crystal, space group, system, method, remark, result, lab value
La4S2TeSeH4, C2/m, +0.8% biaxial strain parallel to (001), DFT-r2SCAN, -, cell volume per atom 20.0 Å³ per atom, -
Li2BeSiTe4, I-4, -, HISS, -, θ_D from the mean sound velocity 223.1 K, -
In2AlGaTe4, Cm, -, DFT-HSE06, -, highest zone-center phonon frequency of the computed cell 338.8 cm^-1; excess enthalpy over a mechanical mixture of Cm InAlTe2 and Cm InGaTe2 0.425 meV/atom, -
half-Heusler VCoSn, F-43m, -, DFT-HSE06, -, calculated minimum direct band gap 1.825 eV; hole effective mass (harmonic mean over directions) 1.313 m₀, -
ordered LaAl0.25Ga0.75, Cm, -1% biaxial strain parallel to (001), CHGNet 0.3.0 (machine-learned potential), doubtful: it relaxed to a cell whose proportions differ from the given one's by over 8%, softest optical mode frequency at q = 0 (negative if unstable) 35.15 cm^-1, -
ordered Cd0.2Zn0.8S0.4Te0.6, R3m, +0.8% biaxial strain parallel to (10-10), DFT-HSE06, -, lattice parameter a 4.203 Å; cell length c 51.91 Å; crystallographic density D_x 5.112 g/cc; average nearest-neighbor distance ⟨d_NN⟩ 2.497 Å; minimum first-shell distance around S 2.347 Å; longest S bond length in the first coordination shell 2.578 Å, -
delafossite CuAlO2, R-3m, -, r²SCAN-L, -, calculated minimum direct band gap 2.728 eV, -
InSb3SeTe5, Pm, -, PET-OMat-S+D3(BJ) (machine-learned potential), -, cell volume per atom 30.2 Å³ per atom, -
BaWO4, I41/amd, -, DFT-r2SCAN, without LO-TO splitting, maximum zone-center phonon frequency (no LO-TO splitting) 955 cm^-1, BaWO4 (I41/a): highest zone-centre phonon 925 cm⁻¹ (spontaneous Raman)
NiCuAs2, P-3m1, -, RPA@r²SCAN, -, E_form -0.15 eV/atom, -
SrTaNO2, Ima2, -, DFT-PBEsol, -, m_e* 0.46 m₀, -
Ba2In2O5, P4/mmm, -, DFT-PBEsol, -, c33 128.9 GPa; c44 36.92 GPa; Hill-averaged Poisson ratio 0.375, -
BAlAs2, Pmm2, +3% biaxial strain parallel to (001), DFT-r2SCAN, without LO-TO splitting, maximum zone-center phonon frequency (no LO-TO splitting) 611 cm^-1, -
Sn5GeSi3C, Cm, under an applied pressure of 0.5 GPa, SG4, -, cell volume per atom 24.2 Å³ per atom, -
dhcp Pd, P63/mmc, uniaxially strained by -1.6% along [11-20], DFT-r2SCAN, -, lattice parameter a 2.766 Å; cell length c 9.122 Å; crystallographic density D_x 11.86 g/cc; average nearest-neighbor distance ⟨d_NN⟩ 2.710 Å; minimum first-shell distance around Pd 2.710 Å; longest Pd bond length in the first coordination shell 2.790 Å, unstrained Pd (Fm-3m): density 12 g/cm³ (near STP)
NiCuTe, F-43m, under an applied pressure of 5 GPa, DFT-PBEsol, -, density of states within about 0.2 eV of the Fermi energy 0.473 states/eV per atom; mean Fermi velocity ⟨v_F⟩ 6.476 10⁵ m/s, -